First-principles data

[HSE06] tetragonal Al₂BeS₄ [I4̄2m, no. 121]: theoretical band gap = 4.0 eV
[HSE06] cubic potassium dodecahydro-closo-dodecaborate [Fm3̄, no. 202]: theoretical direct band gap = 6.90 eV
[r2SCAN] Sc2Rh5BeB2 [P4/mbm]: E_form = -0.9 eV per atom
[r2SCAN+U] monoclinic V₂MnAg₂SrO₈ [C2/c, no. 15]: K0 = 58 GPa
[r2SCAN] cubic In₅Y₃O₁₂ [Ia3̄d, no. 230], (110) surface plane: ionisation energy = 5.5 eV
[r2SCAN] monoclinic Ta₃Li₂N₅ [C2/m, no. 12], (001) surface plane: E_surf = 1.4 J/m²
[r2SCAN+DMFT at 600 K with a fixed double counting, paramagnetic] MgTi [Cmme]: DMFT gap in the paramagnetic phase = 0.0 eV, mass renormalisation factor within DMFT = 1.20, DMFT electronic specific heat coefficient per formula unit = 2.6 mJ/(mol K²), maximum DMFT instantaneous local moment √⟨m_z²⟩ = 1.67 Bohr magnetons, largest long-lived local moment along one axis in paramagnetic DMFT = 0.10 Bohr magnetons
[r2SCAN] orthorhombic sodium metasilicate [Cmc2₁, no. 36]: atomic volume = 13 Å³ per atom; vs observed: volume = 12.58 Å³/atom (diffraction)
[r2SCAN+rVV10] monoclinic Pb₂Cd₂As₃P [C2, no. 5], (110) surface plane: E_surf = 0.6 J/m²
[r2SCAN] monoclinic V₂NiS₄ [C2/m, no. 12]: K0 = 81 GPa
[r2SCAN] rhombohedral Ga₃ScS₆ [R3, no. 146]: net spin moment = 0.0 Bohr magnetons per atom
[r2SCAN+U] tetragonal Mo₂CaO₄ [I4₁/amd, no. 141]: theoretical direct band gap = 3.21 eV